At the HSE06 hybrid DFT level, chalcopyrite CdGeAs2 in I-42d shows a volume of 25.3 A^3/atom.

According to r2SCAN+U, NaMoO2 in P-1 has a volume of 10.6 A^3/atom.

According to r2SCAN0, monoclinic K2Hf3O6(O2) in P2_1/m has a volume of 17.0 A^3/atom.

In experiments on LiBiO2 (Ibam), the volume is 14.51 Å³/atom (diffraction). At the r2SCAN meta-GGA level, orthorhombic lithium bismuth oxide LiBiO2 in Iba2 shows a volume of 15.0 A^3/atom.

At the r2SCAN meta-GGA level, rhombohedral strontium tantalum vanadium oxide Sr4Ta3VO12 in R-3 shows a volume of 12.9 A^3/atom.

In experiments on CaS (Fm-3m), the volume is 23.03 Å³/atom (diffraction). According to vdW-DF3-opt2, B3 calcium sulfide has a volume of 30.4 A^3/atom.

According to r2SCAN meta-GGA, orthorhombic BaGeSi in Pnma has a volume of 30.1 A^3/atom.

At the r2SCAN meta-GGA level, tetragonal copper gold gallium telluride CuAuGa2Te4 in I-4 shows a volume of 28.6 A^3/atom.

At the r2SCAN+rVV10 level, orthorhombic zinc tin oxide ZnSnO2 in Pca2_1 shows a volume of 15.8 A^3/atom.

According to r2SCAN+U, orthorhombic nickel dichromate (NiCr2O7) in Cmcm has a volume of 15.8 A^3/atom.

At the r2SCAN meta-GGA level, orthorhombic TlBaAlTa2Si2O12 in P2_12_12_1 shows a volume of 14.0 A^3/atom.

At the r2SCAN meta-GGA level, hexagonal molybdenum rhenium boride MoRe3B4 in P-6m2 shows a volume of 10.6 A^3/atom.